Calculated properties

Formula  Space group  Case  Theory  Remark  Result  measured
Cr2PbGeI2  -  sheet  PBEsol  -  largest spin moment on one atom 3.628 μB  -
Ag2Cr3NbO8  R-3m  -  PBE+U  -  largest spin moment on one atom 3.000 μB  -
Ta5FeB4  P-3m1  -  PBE  -  largest spin moment on one atom 1.940 μB  -
TlMn$_3$O$_4$  Fm$\bar{3}$m  -  r²SCAN  -  largest spin moment on one atom 4.020 μB  -
Sb$_2$Co$_2$Ga$_2$O$_9$  Pbam  -  r²SCAN  -  largest spin moment on one atom 0.000 μB  -
theophrastite (H$_2$NiO$_2$)  -  input structure in space group P$\bar{3}$m1  SCAN  -  largest spin moment on one atom 1.697 μB  ordered moment 2 μB (beta, brucite type, powder, for Ni, neutron diffraction)
Cr$_2$CdAs$_2$O$_{10}$  Fddd  -  PBE+U  -  largest spin moment on one atom 2.520 μB  -
ZnNiV  Imm2  at the lattice parameters of VNiAg  PBEsol  doubtful  largest spin moment on one atom 0.212 μB  -
Ni$_2$K$_2$Cs$_4$O$_5$  C2/m  -  r²SCAN  -  largest spin moment on one atom 1.370 μB  -
VPbO$_3$  P4mm  +0.8% (110) biaxial strain  r²SCAN  -  largest spin moment on one atom 1.010 μB; energy relative to the unstrained cell 0.639 meV/atom; mean in-plane stress, positive in tension 1.301 GPa  -
Gd2Os2GaB2  C2/c  -  PBE+U  -  largest spin moment on one atom 6.940 μB  -
Zn$_4$Co$_2$Cs$_2$O$_7$  P4$_2$/mnm  -  r²SCAN  -  largest spin moment on one atom 2.560 μB  -
MoMnBa$_2$O$_6$  Fm$\bar{3}$m  +4.5% (001) biaxial strain  PBEsol  -  largest spin moment on one atom 3.900 μB; mean in-plane stress, positive in tension 5.848 GPa  unstrained MoMnBa2O6 (Fm-3m): ordered moment 3.87 μB (for Mn, 1.5 K, neutron powder diffraction)
Eu2Zn3Sn  Pmc21  -  PBE+U  -  largest spin moment on one atom 6.750 μB  -
NbHf$_2$TiO$_8$  P2  [010] axis strained by +1.5%, remaining dimensions unchanged  r²SCAN  -  largest spin moment on one atom 0.540 μB  -
FeAl$_3$La$_4$O$_{12}$  Im$\bar{3}$m  +2.4% biaxial strain parallel to (001), zero out-of-plane strain  PBE  -  largest spin moment on one atom 3.971 μB; energy relative to the unstrained cell 1.420 meV/atom; mean in-plane stress, positive in tension 5.369 GPa  -